Calculated properties

crystal & space group & case & experimental value & method & remark & result \\
\hline
LiSrZnF6 & P312 & neutral fluorine vacancy (V_F), 27-atom host supercell, chemical potentials taken from the elemental phases & - & HSE & doubtful: it includes the strain energy of another functional's geometry & ΔEf -0.8 eV \\
Rh2WO6(001) & P4_2/mnm & 9.0 Å thick layer & - & rMS-RPBEl & doubtful: it includes the strain energy of another functional's geometry & surface energy per unit area 1.2 J/m² \\
SrRhIrGe2 & F222 & - & - & MACE-MPA-0 (machine-learned potential) & - & cell volume per atom 20 A^3/atom \\
tetragonal Pt3Al & P4/mbm & tantalum replacing platinum (Ta_Pt) (site 3 of 3), 1 of 24 replaced & - & r²SCAN & doubtful: a label or description may not fit the structure that was computed & average bond length at the dopant site (12 nearest neighbors) 2.795 angstrom \\
TaRh2 & Cmcm & (001) surface, 3.9 Å film & - & r²SCAN+SOC & - & calculated energy gap 0.0 eV \\
Mg5CrSi6O18 & Ima2 & dopants far apart & - & HSEsol & doubtful: it includes the strain energy of another functional's geometry & defect pairing energy (negative when pairing is favourable) -0.022 eV \\
La2Cu3ZnAl4 & P-4m2 & neutral aluminum vacancy (V_Al) (site 2 of 3), 30-atom supercell & - & r²SCAN & - & mean outward relaxation of the nearest neighbours around the defect -0.007 angstrom; maximum change in position of a host atom 0.162 angstrom \\
β-MoGe2 & - & arsenic replacing germanium (As_Ge), 1 of 18 replaced & - & SevenNet-0 (machine-learned potential) & - & ΔE_sub 0.0 eV \\
Mg3Hf2TiN6 & - & slab model of the (100) surface, slab thickness of about 13 Å, indexed in the ordered cell, Mg atoms nearest the surface replaced with Ca & - & r²SCAN & - & ionisation energy 2.9 eV \\
La8Bi3Te4Se & R-3m & tungsten replacing bismuth (W_Bi), 1 of 6 replaced & - & r²SCAN+SOC & doubtful: it includes the strain energy of another functional's geometry & ΔE_sub 5.0 eV \\
VSnS4(110) & Imma & 9.8 Å thick layer & - & HSEsol & doubtful: it includes the strain energy of another functional's geometry & surface energy per unit area 0.3 J/m² \\
La3Ni(100) & Pnma & 10.5 Å thick layer & - & GGA-PBEsol & - & work function φ 3.0 eV \\
ScVCr2O6 & R3 & neutral scandium vacancy (Vac_Sc), 40-atom supercell & - & GGA-PBEsol & - & electronic DOS in a window of about ±0.4 eV centered on the Fermi energy 0.329 states/eV per atom; spin polarisation near the Fermi level -62.02 %; total magnetic moment per cell 19 Bohr magnetons; maximum local spin moment 2.413 Bohr magnetons \\
ScCuSSe(001) & C2/m & 11.7 Å thick layer & - & DFT-LDA & - & EA 4.1 eV \\
Hf2TiPd4As4 & P1 & neutral antisite palladium on the hafnium sublattice (Pd_Hf) (15-fold site), 33-atom host supercell, chemical potentials taken from the elemental phases & - & HSE & doubtful: it includes the strain energy of another functional's geometry & ΔEf 2.6 eV \\
Sr2V2O7 & C2/m & - & Sr2V2O7 (P-1): band gap = 2.97 eV (powder, UV-visible absorption edge) & HSE12s & - & calculated widest gap in the density of states around EF 5.283 eV; calculated E_LUMO − E_HOMO 5.283 eV \\
PaCl4 & I41/amd & - & - & mTASK & - & magnetic moment 0.2 μ_B/atom \\
Cd3Hg2Se5 & Cm & antimony replacing selenium (Sb_Se) (site 3 of 5), 1 of 15 replaced & - & GGA-PBEsol & - & ΔE_sub 1.9 eV \\
Pt5In3 & Pbam & - & - & GAM & - & cell volume per atom 18 A^3/atom \\
GeBi2Te4 & R-3m & tantalum replacing germanium (Ta_Ge), 1 of 4 replaced & - & PET-OMat-S (machine-learned potential) & doubtful: it includes the strain energy of another functional's geometry & ΔE_sub 1.1 eV \\
InGa3As4 & Pmm2 & - & In0.25Ga0.75As (alloy, F-43m): band gap = 1.18 eV (film, strained on GaAs, optical measurement) & r²SCAN & - & calculated widest gap in the density of states around EF 0.570 eV; calculated E_LUMO − E_HOMO 0.570 eV \\
Cs4SrCaMg2Bi4 & I-42m & - & - & GGA-PBEsol & - & cell volume per atom 41 A^3/atom \\
AgSbSe3(100) & C2/m & 13.6 Å thick layer & - & HSE & - & calculated energy gap 0.0 eV \\
Ba3Sc2ZrO9 & P-3m1 & neutral barium vacancy (V_Ba) (site 1 of 2), 30-atom supercell & - & OFR2 & - & electronic DOS in a window of about ±0.4 eV centered on the Fermi energy 0.964 states/eV per atom \\